Computed values

At the TPSS level, ScInO₃ (R3c) (+1.5% biaxial strain in the (10-10) plane, other dimensions held) shows a theoretical E_gap of 2.83 eV.

According to PBE, ordered Hf₀.₈₇₅Zr₀.₁₂₅C (C2/m) has a minimum first-shell coordination distance d_min of Zr of 2.332 Å and a largest Zr–ligand distance in the first coordination shell of 2.341 Å.

According to LDA, Mo4Se5Te3 (P3m1) has a hole effective mass (harmonic mean over directions) of 1.159 mₑ.

At the PBE level, Bi7As3 (Cm) shows a mean atomic volume of 32.6 Å3/atom.

At the RPBE level, cubic lanthanum aluminum oxide (on the lattice of YAlO3) shows a theoretical minimum direct band gap of 3.760 eV. As measured, unstrained LaAlO3 (R-3c) has a band gap of 5.6 eV (single crystal, optical measurement).

At the PW91 level, ZrNbN₂ (P4/mmm) (+1.2% biaxial strain in the (001) plane) (remark: doubtful) shows a total energy per atom referenced to zero strain of 5.897 meV atom⁻¹.

At the PET-OMat-S (machine-learned potential) level, Pt2Pd3Ge2V3 (P3m1) (remark: without LO-TO splitting) shows a maximum zone-center phonon frequency (no LO-TO splitting) of 270 cm⁻¹.

According to WC, K₃ClI₂ (P3̄m1) has a theoretical E_gap of 3.79 eV.